Q: What does LC-ωPBE give for Ba<sub>4</sub>Ge<sub>3</sub>S<sub>9</sub>Cl<sub>2</sub> in P6<sub>3</sub> (structure from r2SCAN with the rVV10 vdW correction)?
A: The computed direct gap E<sub>g</sub>^dir is 8.94 eV.
Experiment gives it a band gap of 2.91 eV (hexagonal).

Task: estimate the PBE0 result for CdI2-type MgI2 in P-3m1.
Answer: computed direct gap E<sub>g</sub>^dir 5.50 eV

Q: What does optB86b-vdW give for zinc-blende cadmium telluride in F-43m?
A: The computed direct gap E<sub>g</sub>^dir is 0.57 eV.
In the lab, it shows a band gap of 1.5 eV (bulk).

Q: What does HSEsol give for α-beryllium hydride in Ibam?
A: The computed direct gap E<sub>g</sub>^dir is 6.29 eV.

Q: What does G0W0 from HSE06 give for xenotime YPO4 in I41/amd (on the r2SCAN structure)?
A: The computed direct gap E<sub>g</sub>^dir is 9.74 eV.
Experimentally, YPO4 (I41/amd) has an optical gap of 8.55 eV (powder, 7 K, exciton peak in VUV luminescence excitation spectrum).

Task: estimate the hybrid DFT (HSE06) result for trigonal tellurium.
Answer: computed direct gap E<sub>g</sub>^dir 1.10 eV
In the lab, it shows a band gap of 0.33 eV (298 K).

Q: What does HSE06+D3 give for BaTe<sub>4</sub>O<sub>9</sub> in C2/c?
A: The computed direct gap E<sub>g</sub>^dir is 4.42 eV.

Q: What does hybrid DFT (HSE06) give for zinc-blende gallium antimonide?
A: The computed direct gap E<sub>g</sub>^dir is 0.74 eV.
In experiments on GaSb (F-43m), the band gap is 0.7 eV (ZnS type, 298 K).